Calculated properties

1. erbium orthoniobate in I-4m2, biaxial ε_∥ = +1%, (001) plane: GGA-PBEsol out-of-plane strain ε_⊥ for the (001) orientation -1.228 %
2. ZnMg3O4 in Cmmm: SevenNet-l3i5 (machine-learned potential) incompressibility 152 GPa
3. Cd7Ge in P4/mmm: GGA-PBE (remark: without LO-TO splitting) highest phonon wavenumber at q = 0 (without LO–TO splitting) 131 1/cm
4. Ta5TiC6 in Pmmm: PET-MAD-S 1.6 (machine-learned potential) incompressibility 253 GPa
5. HfSi5N8 in I-4, [001] axis strained uniaxially by +1.6%: GGA-PBEsol E(ε) − E(0) 1.075 meV per atom, uniaxial normal stress (compression negative) 2.114 GPa
6. SnZrS2Se2, atomically thin sheet: GGA-PBE ΔH_f -0.84 eV atom⁻¹
7. NbS2, sheet, +6% biaxial strain in its plane: GGA-PBEsol lowest Γ-point phonon frequency excluding acoustic modes (imaginary reported as negative) 174.9 1/cm
8. GeSiO4 in P21212, +2.4% (100) biaxial strain, out-of-plane dimension fixed: GGA-PBEsol (remark: without LO-TO splitting) highest phonon wavenumber at q = 0 (without LO–TO splitting) 784 1/cm
9. ScGe2SbTe5 in P3m1: GLLB-SC harmonic mean of the directional hole effective masses 0.123 m0
10. Nb2Ta2CN3 in P-6m2: SevenNet-l3i5 (machine-learned potential) elastic stiffness c44 143.2 GPa, isotropic Poisson ratio (VRH) 0.335, longitudinal sound velocity v_l (polycrystalline) 6.561 km s⁻¹, S-wave velocity of the polycrystalline material 3.269 km s⁻¹, θ_D from elastic constants 488.8 K
11. B2 PtAl in Pm-3m: DFT-LDA density of states within about 0.2 eV of the Fermi energy 0.337 states/eV per atom, mean magnitude of the group velocity on the Fermi surface 10.07 10⁵ m/s
12. barium manganese trioxide in P63mc: PBEsol+U maximum local spin moment 2.708 Bohr magnetons; vs measured: BaMnO3 (P63/mmc): ordered moment 1.31 μB (for Mn, 1.7 K, neutron powder diffraction)
13. zinc-blende InSb in F-43m, -2% uniaxial strain along [001]: GGA-PBE density ρ 5.477 g cm⁻³, nearest-neighbor distance averaged over all atoms 2.856 Å, minimum first-shell coordination distance d_min of Sb 2.856 Å, distance from Sb to its farthest first-shell neighbor 2.856 Å, mean transverse strain ε_trans 0.707 %; vs measured: unstrained InSb (cubic, F-43m): density 5.775 g/cm³ (300 K)
14. AgCsO in I4/mmm, [100] axis strained uniaxially by -0.75%: CHGNet 0.3.0 (machine-learned potential) average volume per atom 28.2 Å^3/atom; vs measured: unstrained AgCsO (I4/mmm): volume 26.96 Å³/atom (diffraction)
15. Sn3PbS4 in R-3m, external pressure of 6 GPa: GGA-PBE calculated electronic band gap 0.00 eV
16. titanium(IV) bromide in C2/c: PBE+D3(BJ) average volume per atom 29.0 Å^3/atom; vs measured: TiBr4 (Pa-3): volume 35.67 Å³/atom (diffraction)
17. MoHf2N3 in Immm, external pressure of 12 GPa: DFT-LDA calculated electronic band gap 0.00 eV
18. Sc4YN5 in Immm: GGA-PBE distance from N to its farthest first-shell neighbor 2.377 Å
19. CuAl in P-6m2, lattice fixed to that of TiCu: GGA-PBE density of states within about 0.2 eV of the Fermi energy 0.259 states/eV per atom, mean magnitude of the group velocity on the Fermi surface 9.684 10⁵ m/s
20. rock-salt scandium(III) nitride, biaxial ε_∥ = +1.5%, (001) plane: SevenNet-0 (machine-learned potential) lowest Γ-point phonon frequency excluding acoustic modes (imaginary reported as negative) 190.8 1/cm
21. InBNP in P-6m2: GGA-PBEsol calculated electronic band gap 0.00 eV
22. β-quartz silicon(IV) oxide, biaxial ε_∥ = +1.5%, (0001) plane: MS2 calculated electronic band gap 5.90 eV; vs measured: unstrained SiO2 (amorphous): band gap 8.9 eV (approximate)
23. TiNbCo3Al3 in P-4m2: PET-OMat-S (machine-learned potential) Hill-averaged shear modulus G_H 55.63 GPa, polycrystalline Young's modulus (Hill) 148.2 GPa, elastic stiffness c11 185.3 GPa, elastic stiffness c12 143.0 GPa, elastic stiffness c13 115.8 GPa, elastic stiffness c33 201.4 GPa
24. B1 lanthanum monobismuthide: GGA-PBE average volume per atom 36.9 Å^3/atom
25. Ba2TiSnO6 in P4/mmm, -2% biaxial strain in the (110) plane: PBE+U calculated minimum direct energy gap 1.953 eV
26. Al3NP2 in C222, [100] axis strained uniaxially by -2%: MACE-MPA-0 (machine-learned potential) average volume per atom 16.5 Å^3/atom
27. BaLaBiCl8 in C2, +2% uniaxial strain along [010]: GGA-PBEsol harmonic mean of the directional hole effective masses 1.680 m0, E(ε) − E(0) 1.977 meV per atom, uniaxial normal stress (compression negative) 1.280 GPa
28. Ir3Mn3La2Ge4 in P2/m: MACE-MPA-0 (machine-learned potential) incompressibility 112 GPa
29. B3 silver monochloride: HSE06@PBE calculated minimum direct energy gap 2.734 eV; vs measured: AgCl (Fm-3m): smallest direct gap 5.1 eV (roughly, at an unstated temperature, from the absorption edge)
30. ZnI2O6 in P21: PBEsol+D3(BJ) calculated minimum direct energy gap 3.304 eV
31. K3As in P63/mmc, on the lattice of K3P: GGA-PBE calculated electronic band gap 0.26 eV
32. SrCaNbTiO6 in F-43m: GGA-PBE density of states within about 0.2 eV of the Fermi energy 0.210 states/eV per atom